Computed values

According to DFT (PBE), ScTaNb2Mn2 (space group Imm2) (-3% biaxial strain in the (001) plane) has an average DOS within approximately ±0.2 eV of the Fermi level of 0.698 states/eV per atom.
According to AM05, ThIr2 (space group Fd-3m) has an atomic volume of 18.3 Å³/atom. When it is measured, the volume is 18.73 Å³/atom (diffraction).
According to DFT (PBEsol), vacancy-ordered double perovskite potassium hexabromoplatinate(IV) (space group Fm$\bar{3}$m) (remark: doubtful) has a hole eff. mass (directional harmonic avg.) of 1.007 m_0.
According to DFT (PBEsol), a freestanding sheet of BiSbS$_3$ has an electron affinity (EA) of 4.91 eV.
According to DFT (PBEsol), zinc-blende InP (space group F-43m) (-1% biaxial strain in the (001) plane) has a minimum optical phonon frequency ω$_{min}$ at the Γ point (imaginary modes negative) of 301.1 cm⁻¹.
At the DFT (PBEsol) level, La2NiSnO6 (space group P4/mmm) (at 6 GPa) shows an atomic volume of 12.1 Å³/atom.
According to EAM (force field), PtPdNi$_2$ (space group C2/m) (ε_[100] = +2%, uniaxial) has an atomic volume of 12.9 Å³/atom.
According to optB88-vdW, Ti$_2$VCN$_2$ (space group P$\bar{3}$m1) ([0001] axis strained by +1.6%, remaining dimensions unchanged) (remark: doubtful) has a calculated bandgap energy of 0.00 eV.
At the DFT-LDA level, rutile (titanium dioxide) (under biaxial strain of +1% in the (001) plane) (remark: without LO-TO splitting) shows a highest-frequency Γ mode without LO–TO splitting of 806 cm⁻¹. In the lab, unstrained TiO2 (rutile, P42/mnm) shows a highest zone-centre phonon of 24.78 THz (B2g mode, Raman scattering).
According to revPBE, FeCoNi$_2$ (space group Pmmm) has an average DOS within approximately ±0.2 eV of the Fermi level of 0.805 states/eV per atom, an average Fermi velocity of 3.092 10⁵ m/s, a degree of spin polarisation around E$_F$ of -61.97 % and a largest single-site spin moment (m$_{max}$) of 2.675 μ_B.
At the DFT-LDA level, CuCoS$_2$ (space group P$\bar{6}$m2) shows a net magnetization of 0.40 μ_B/atom.
According to PET-OMat-S (machine-learned potential), Pt$_3$NiGeSi$_3$ (space group Pm) has a modulus of rigidity (Hill average) of 58.79 GPa, a modulus of elasticity (Hill average) of 157.0 GPa, a Hill-averaged Poisson ratio of 0.335, a polycrystalline longitudinal sound velocity of 4.617 km/s, a transverse sound velocity v$_t$ of the polycrystalline aggregate of 2.298 km/s and a Debye temperature derived from elastic moduli of 311.8 K.